boron nitride (#187), 2D sheet, 2 layers | SCAN | calculated direct band gap: 5.081 eV [measured: BN (hexagonal (h-BN), P63/mmc): smallest direct gap 6.4 eV (film, 300 K, photocurrent spectroscopy)]
B2AlP2As (#156), (11-20) facet, 7.0 Å film | DFT-HSE06 | calculated direct band gap: 1.580 eV
MgZnO2 (magnesium zinc oxide) (#12), (010) facet, 7.5 Å film | DFT-PBE | calculated direct band gap: 0.853 eV [measured: MgZnO2 (alloy, P63mc): band gap 4.5 eV (film)]
bismuth oxyselenide (#139), (100) facet, 7.7 Å film | PBE0 | calculated direct band gap: 2.967 eV
GeSb2Se2Te2 (#160) | DFT-HSE06 | calculated direct band gap: 0.184 eV
Tl2Ti2AsPSe10 (#8), 2D sheet, 1 layer | rev-vdW-DF2 | calculated direct band gap: 1.015 eV
cesium tetrabromoaluminate (#62), (100) facet, 12.6 Å film | DFT-HSE06 | calculated direct band gap: 5.580 eV
10H-PbI2 (P3m1), sheet, 1 layer | PBE0@PBE | calculated direct band gap: 4.343 eV [measured: PbI2 (R-3m): band gap 2.98 eV (film, 1 layer, scanning tunnelling spectroscopy)]
alpha-alumina (#167) | HSE06@PBE | calculated direct band gap: 7.679 eV [measured: optical gap 8.8 eV (corundum (alpha), 300 K, optical spectroscopy)]
Ga2In3As5 (gallium indium arsenide) (#160), (11-20) facet, 6.3 Å film | DFT (LDA) | calculated direct band gap: 0.698 eV
Ge2SSe (#11), 2D sheet, 1 layer | HSE06@PBE | calculated direct band gap: 1.948 eV [measured: bulk Ge2SSe (alloy, Pnma): smallest direct gap 1.38 eV (polarised absorption and photoreflectance)]
4H-tin disulfide | PBE+D3(BJ) | calculated direct band gap: 1.443 eV [measured: SnS2 (CdI2 type, P-3m1): smallest direct gap 2.88 eV (single crystal, forbidden direct transitions, optical absorption)]
gallium(II) sulfide (#160), 2D sheet, 2 layers | HSE06@PBE | calculated direct band gap: 3.109 eV [measured: bulk GaS (P63/mmc): smallest direct gap 3.05 eV]
TiSnO4 (Pmn21), (100) surface, 6.2 Å film | PBEsol+U | calculated direct band gap: 1.575 eV
LiCuH2 (lithium copper hydride) (#122), (110) facet, 9.0 Å film | DFT-HSE06 | calculated direct band gap: 3.185 eV
lithium bismuthide (#194), (0001) facet, 8.5 Å film | r2SCAN+D3(BJ) | calculated direct band gap: 1.325 eV
BaTaSbO6 (#149) | HSE06@PBE | calculated direct band gap: 4.516 eV
yttrium niobate (#13), (001) facet, 5.3 Å film | HSE06@PBE | calculated direct band gap: 6.076 eV [measured: bulk YNbO4 (C2/c): band gap 4.4 eV (transmittance)]
MgZnSe2 (magnesium zinc selenide) (#160), (11-20) facet, 8.2 Å film | RPBE | calculated direct band gap: 2.440 eV
Al5PAs4 (#44), (100) facet, 6.0 Å film | HSE06+D3(BJ) | calculated direct band gap: 1.133 eV
Mg4ZnO5 (magnesium zinc oxide) (#71) | DFT (LDA) | calculated direct band gap: 3.329 eV
zircon thorium germanate, (100) facet, 10.9 Å film | DFT-r2SCAN | calculated direct band gap: 4.388 eV
NaH (Fm-3m) | r2SCAN+D3(BJ) | calculated direct band gap: 5.254 eV
rocksalt potassium hydride, (110) facet, 15.9 Å film | rev-vdW-DF2 | calculated direct band gap: 2.808 eV
K2ClI (#166), (11-20) facet, 4.5 Å film | HSE06@PBE | calculated direct band gap: 4.885 eV
alpha-MgCl2 (R-3m), sheet, 3 layers | PBEsol+D3 | calculated direct band gap: 5.768 eV [measured: bulk MgCl2 (R-3m): band gap 9.2 eV]
Ga2AlAs2Sb (#8), (010) facet, 8.4 Å film | DFT-HSE06 | calculated direct band gap: 1.779 eV
lonsdaleite (carbon) | HSEsol | calculated direct band gap: 6.314 eV [measured: C (diamond, Fd-3m): smallest direct gap 7.3 eV]
O3-sodium cobalt oxide (#166), (11-20) facet, 8.7 Å film | r2SCAN+rVV10 | calculated direct band gap: 0.535 eV
InBAs2 (#160), (11-20) facet, 5.7 Å film | DFT-PBEsol | calculated direct band gap: 0.557 eV
Mg6SiSnGe (Imm2) | DFT-HSE06 (remark: doubtful: the step to a band edge, which was taken from another method's bands, may not hold here) | calculated direct band gap: 0.623 eV
CdZnSe2 (cadmium zinc selenide) (#156) | HSE06@PBE | calculated direct band gap: 1.621 eV [measured: CdZnSe2 (alloy, F-43m): band gap 2.1 eV (experimental value quoted from Adachi's 2009 compilation)]